DFT results

With DFT-PBEsol, we obtain for the (11-20) face of C1 Ga2 O1 (P3m1) (8.3 Å thick film) a surface energy per unit area of 1.21 J m-2.
Calculations on P substituting for Si (next to 1 Ge and 3 Si) in Ge2Si3 (Cm) (1 in 18) with PET-MAD-S 1.6 (machine-learned potential) yield a substitution energy E_sub of 0.15 eV.
With PET-OMat-S (machine-learned potential), we obtain for Ag1 Au1 In1 (F-43m) a modulus of rigidity (Hill average) of 0.59 GPa, a polycrystalline Young's modulus (Hill) of 1.76 GPa, a single-crystal elastic constant C11 of 62.01 GPa, a single-crystal elastic constant C12 of 61.69 GPa, a single-crystal elastic constant C44 of 1.29 GPa and a ν (Hill average) of 0.495.
With DFT (r2SCAN), we obtain for galena (PbS) (Fm-3m) a bulk modulus B0 of 61 GPa. When it is measured, the bulk modulus is 52.9 GPa.
Calculations on Hf2 N5 Ti2 Zr1 (C2/m) with DFT (r2SCAN) yield an atomic volume of 11.0 Å³/atom.
With DFT (r2SCAN), we obtain for In1 Se1 (R3m) a computed direct gap Eg,dir of 0.735 eV. Experiment gives it a smallest direct gap of 1.35 eV (rhombohedral).
Calculations on the (11-20) surface of LiNbO2 (P63/mmc) (4.3 Å film) with DFT (LDA) yield a surface energy per unit area of 2.65 J m-2.
With DFT-PBE, we obtain for the (110) face of rock-salt PbTe (Fm-3m) (13.6 Å thick film) a computed band gap Eg of 0.72 eV. When bulk PbTe (cubic, Fm-3m) is measured, the band gap is 0.31 eV (298 K).
With DFT-PBEsol, we obtain for the Fe_{Ag} defect in Ag (1 out of 27) a degree of spin polarisation around EF of -30.57 %, a total spin moment ms of the cell of 2.403 Bohr magnetons and a largest on-site spin moment of 2.860 Bohr magnetons.
Calculations on As5 Ga1 In4 (Imm2) with DFT-PBE yield a modulus of rigidity (Hill average) of 27.31 GPa, a polycrystalline Young's modulus (Hill) of 69.36 GPa, a ν (Hill average) of 0.270, a calculated Vickers hardness (empirical relation) of 4.124 GPa, a polycrystalline longitudinal sound velocity of 4.049 km s⁻¹ and a speed of sound (shear waves, polycrystal) of 2.273 km s⁻¹.
With PET-OMat-S (machine-learned potential), we obtain for Ba2 N1 P1 Pd4 Sb2 (P4mm) (remark: doubtful: it relaxed to a cell whose proportions differ from the given one's by over 8%) a ΔE_mix vs. P4mm BaPd2PSb and P4mm BaPd2NSb of 23.21 meV per atom.
Calculations on diamond cubic Si (Fd-3m) with AM05 yield a computed direct gap Eg,dir of 2.491 eV. Measurements on Si (Fd-3m) find a smallest direct gap of 3.5 eV (298 K, at zone centre).
Calculations on FeNiB2 (I-4m2) with DFT (r2SCAN) yield an electronic DOS in a window of about ±0.4 eV centered on the Fermi energy of 0.412 states/eV per atom, a degree of spin polarisation around EF of -2.55 % and a largest on-site spin moment of 1.484 Bohr magnetons.
Calculations on the neutral Al_{Ni} defect in β-NiAl (32-atom host supercell) with DFT-PBEsol yield an electronic DOS in a window of about ±0.4 eV centered on the Fermi energy of 0.365 states/eV per atom.
Calculations on the (110) face of zinc-blende BP (6.4 Å thick film) with r²SCAN+D3(BJ) yield a computed band gap Eg of 0.90 eV. Experimentally, bulk BP (zinc blende, F-43m) has a band gap of 2.02 eV (single crystal, 298 K, indirect, photo-emf at Au contact).
With r²SCAN+D3(BJ), we obtain for C1 Hf1 N1 Zr1 (Pmn21) a computed band gap Eg of 0.00 eV.
Calculations on Ag5 Co2 Pd2 Sn3 (P3m1) with DFT-PBE yield a net magnetic moment μ of 0.25 μB/atom.
With DFT (LDA), we obtain for a 2D sheet of Cl1 Mn1 P1 Zn1 (R3m) (2 monolayers) (remark: not the ground state; doubtful) an E_vac − EF of 5.11 eV.
Calculations on Be1 Co2 Fe1 (Fm-3m) with MACE-MPA-0 (machine-learned potential) yield a bulk modulus B0 of 196 GPa.
With DFT-PBEsol, we obtain for the (110) surface of HfGeTe4 (Cmc21) (11.5 Å film) an E_vac − E_VBM of 4.79 eV.
Calculations on fluorite-type PtGa2 with DFT-PBE yield an atomic volume of 18.1 Å³/atom. Measurements on PtGa2 (Fm-3m) find a volume of 17.21 Å³/atom (diffraction).
Calculations on HfZr2TiO8 (I-4) with DFT-PBEsol yield a direction-averaged hole mass mh (harmonic mean) of 1.565 m_e.
With DFT-PBE, we obtain for the (111) face of Cu2 O1 (Pn-3m) (10.0 Å thick film) an average distance from each atom to its closest neighbor of 1.869 Å, a separation of the film's two opposite outermost atomic planes of 8.876 Å and a closest atom–atom distance of 1.842 Å.
With RPBE+D3, we obtain for a sheet of BiSbSe3 (R3m) (1 layer) (remark: doubtful) an EA of 4.78 eV.
With r²SCAN+D3(BJ), we obtain for a 2D sheet of hexagonal GaTe (P63/mmc) (number of layers: 1) a computed band gap Eg of 1.85 eV. When GaTe (P63/mmc) is measured, the smallest direct gap is 1.45 eV (film, optical transmission).
With DFT-PBEsol, we obtain for the (110) surface of BeTe (F-43m) (13.9 Å film) an average distance from each atom to its closest neighbor of 2.400 Å, a separation of the film's two opposite outermost atomic planes of 12.23 Å and a closest atom–atom distance of 2.363 Å.
Calculations on the (11-20) face of C1 Si9 (R3m) (7.4 Å thick film) with Tersoff (force field) yield a surface energy per unit area of 1.03 J m-2.
With DFT-PBEsol, we obtain for the (11-20) face of Ag1 Au3 In1 (P3m1) (6.9 Å thick film) an E_vac − EF of 4.72 eV.
With DFT-PBE, we obtain for C1 Hf1 N1 Ti1 (P4/mmm) (remark: without LO-TO splitting) a highest-frequency Γ mode without LO–TO splitting of 598 cm-1.
With AM05, we obtain for the neutral V_{O} defect (site 2 of 2) in Na5 O6 Re1 (C2/m) (pure-element reservoirs, 36-atom supercell) (remark: doubtful: it includes the strain energy of another functional's geometry) a defect formation energy of 4.82 eV.
Calculations on the neutral C_{i} defect in C1 N1 Ti3 W1 (Imm2) (pure-element reservoirs, 30-atom supercell) with DFT-PBE yield a defect formation energy of -1.50 eV.
With PET-MAD-S 1.6 (machine-learned potential), we obtain for AgMg2GaSe4 (Pmn21) a bulk modulus B0 of 50 GPa.